DFT results

DFT (r2SCAN) run on LiLa2RuO6 (space group P21/c) finished: formation energy = -2.71 eV/atom
DFT (r2SCAN) run on Hf₄GaC₂ (space group Cmcm) finished: shear modulus G = 118 GPa, Young's modulus of elasticity = 288 GPa
Boltzmann equation in PET-OMat, on a structure that the potential relaxed and DFT didn't run on thortveitite (Sc2Si2O7) (space group C2/m), temperature: 300 finished: proportion of lattice thermal conductivity due to interband phonon tunnelling at 300 K (Boltzmann transport, machine-learned interatomic potential) = 5.22 %, τ_4ph⁻¹/τ_tot⁻¹ for heat-carrying phonons at T = 300 K (machine-learned potential, Boltzmann equation) = 11.5 %, phonon mean free path at 50% cumulative lattice thermal conductivity at 300 K (BTE, machine-learning potential) = 31.9 nm, a-axis lattice thermal conductivity at 300 K (BTE, machine-learned potential) = 8.15 W/(m·K), κ_L along b at 300 K (BTE, MLIP) = 7.69 W/(m·K), c-axis κ_lat at 300 K from Boltzmann transport with a machine-learned force field = 8.74 W/(m·K) [experimental value: thermal conductivity 9.3 W/(m K) (polycrystal, 295 K, steady-state thermoreflectance)]
DFT (r2SCAN) run on HoFeCo (space group Imma) finished: imaginary part of the interband dielectric function averaged over 800–2500 nm = 36.7, average 700–1350 nm optical absorption per particle volume for a small spherical nanoparticle in water = 3.81 μm² per μm³, average 400–700 nm optical absorption per particle volume for a small spherical nanoparticle in water = 14.3 μm² per μm³
DFT (r2SCAN) run on Fe₇Al (space group Im-3m), (211) surface plane finished: E_surf = 2.56 J/m^2
r²SCAN, from the Fermi surface run on SrZn2Sb2 (space group I4/mmm) finished: mean plasma energy ħω_p = 0.62 eV
DFT (r2SCAN) run on Rh₈Ir (space group I4/mmm) finished: volume per atom = 13.8 Å³/atom
DFT (r2SCAN) run on Mg₃Rh₄Sb (space group R-3m), (01-15) surface plane finished: E_surf = 1.83 J/m^2